Calculated properties

Calculations on N substituting for O in α-quartz GeO2 (P3221) (5.56% N) with PBEsol (remark: doubtful) yield a max. atomic spin moment ms of 0.308 μ_B.
With PBEsol, we obtain for a neutral O vacancy (site 1 of 9) in Ba2SrTi3O9 (Pm) (30-atom cell) (remark: doubtful: differences from other cells or methods may come from unequal k-meshes, smearings or other settings) a max. atomic spin moment ms of 0.000 μ_B.
With r2SCAN+rVV10, we obtain for Bi₄V₄O₁₅Cl (No. 1) a max. atomic spin moment ms of 0.685 μ_B.
With HSE03, we obtain for ilmenite NiTiO3 (R-3) a max. atomic spin moment ms of 1.705 μ_B. Measurements on NiTiO3 (R-3) find an ordered moment of 2.25 μB (ilmenite, for Ni).
Calculations on a 2D sheet of Cr₂F₃Cl₃ (No. 146) (2 layers thick) with rev-vdW-DF2 yield a max. atomic spin moment ms of 2.837 μ_B.
With PBEsol, we obtain for Hf on the Nb site (Hf_Nb) in rhombohedral LiNbO₃ (No. 161) (substituted fraction x = 1/8) a max. atomic spin moment ms of 0.094 μ_B.
Calculations on matlockite-type PrOCl with rSCAN yield a max. atomic spin moment ms of 1.858 μ_B.
Calculations on CrCl₃ (No. 153) with LDA yield a max. atomic spin moment ms of 2.934 μ_B. In the lab, it shows an ordered moment of 2.82 μB (for Cr, 4.2 K).
With revPBE, we obtain for CaMnF₄ (No. 140) a max. atomic spin moment ms of 4.678 μ_B.
With r2SCAN, we obtain for LiFeO₂ (No. 166) a max. atomic spin moment ms of 3.847 μ_B. Experimentally, LiFeO2 (tetragonal, I41/amd) has an ordered moment of 4.5 μB (for Fe, 77 K).
Calculations on the neutral Sr self-interstitial (Srᵢ) in LiSrN (No. 131) (24-atom host supercell) with PBE+D3 yield a max. atomic spin moment ms of 0.000 μ_B.
Calculations on TiVO₄(100) surface (No. 31) (5.8 Å thick layer) with r2SCAN yield a max. atomic spin moment ms of 0.815 μ_B.
With r2SCAN+D3(BJ)-ATM, we obtain for Ge on the P site (Ge_P) in Na3As-type Li₃P (+2% equibiaxial strain parallel to (0001), Ge doping level 5.56%) a max. atomic spin moment ms of 0.175 μ_B.
With LDA, we obtain for CdCuGeO₄ (No. 26) a max. atomic spin moment ms of 0.561 μ_B.
Calculations on GdInN₂(112̄0) surface (No. 166) (3.5 Å thick layer) with PBE yield a max. atomic spin moment ms of 6.759 μ_B.
With HSE06, we obtain for the (11-20) surface of CuCrS2 (R3m) (5.2 Å film) a max. atomic spin moment ms of 3.357 μ_B.
Calculations on calcite-type FeBO₃ with LDA yield a max. atomic spin moment ms of 4.036 μ_B. As measured, FeBO3 (R-3c) has an ordered moment of 4.7 μB (for Fe, at 77 K).
Calculations on MnNiP₂S₆ (No. 5) with rev-vdW-DF2 yield a max. atomic spin moment ms of 4.227 μ_B.
With LAK, we obtain for VNbO₄ (No. 109) a max. atomic spin moment ms of 1.740 μ_B.
With WC, we obtain for a neutral Zn vacancy in Zn2SiO4 (I-42d) (28-atom cell) a max. atomic spin moment ms of 0.262 μ_B.
With MS2, we obtain for a 2D sheet of ordered CrCl₁.₅Br₁.₅ (No. 146) (layer number N = 1) a max. atomic spin moment ms of 2.897 μ_B.
With PBEsol, we obtain for CrTaO₄(110) surface (No. 109) (7.0 Å thick layer) a max. atomic spin moment ms of 2.297 μ_B.
Calculations on β-Mn₂V₂O₇ with HSE06 (remark: not the ground state) yield a max. atomic spin moment ms of 4.068 μ_B. Experimentally, Mn2V2O7 (alpha, triclinic, P-1) has an ordered moment of 5.19 μB (single crystal, for Mn, 4 K, single-crystal neutron diffraction refinement).
With HSE06, we obtain for Na2NiAlF7 (Imma) a max. atomic spin moment ms of 1.759 μ_B. When Na2NiAlF7 (phase not stated) is measured, the ordered moment is 1.1 μB (for Ni, 4.2 K, neutron diffraction).
With PBE+U, we obtain for ramsdellite MnO₂ (No. 62) (remark: not the ground state) a max. atomic spin moment ms of 3.069 μ_B. When MnO2 (rutile, P42/mnm) is measured, the ordered moment is 2.34 μB (for Mn, neutron scattering).
With HSE06, we obtain for AuCrS₂(112̄0) surface (No. 166) (7.1 Å thick layer) a max. atomic spin moment ms of 3.188 μ_B.
Calculations on neutral Au on the Se site (Au_Se) in RbAuSe (No. 63) (+1.6% biaxial strain in the (100) plane, 24-atom supercell) with PBE+D3(BJ) yield a max. atomic spin moment ms of 0.369 μ_B.
With MS2, we obtain for Mg₃NiF₈ (No. 10) a max. atomic spin moment ms of 1.776 μ_B.
With PBEsol, we obtain for the (10-10) surface of CrMn3Te4 (P-3m1) (3.6 Å film) (remark: not the ground state) a max. atomic spin moment ms of 3.635 μ_B.
Calculations on N on the O site (N_O) (next to 1 Ge and 2 Sn) in ordered Sn₀.₅Ge₀.₅O₂ (No. 13) (substituted fraction x = 1/16) with r2SCAN (remark: doubtful) yield a max. atomic spin moment ms of 0.662 μ_B.
With HSE06, we obtain for a sheet of MnCrAl2O4Cl4 (Fmm2) (2 layers) a max. atomic spin moment ms of 3.372 μ_B.
With LDA (VWN)+U, we obtain for a sheet of scacchite (MnCl2) (R-3m) (3 layers) (remark: not the ground state) a max. atomic spin moment ms of 4.571 μ_B.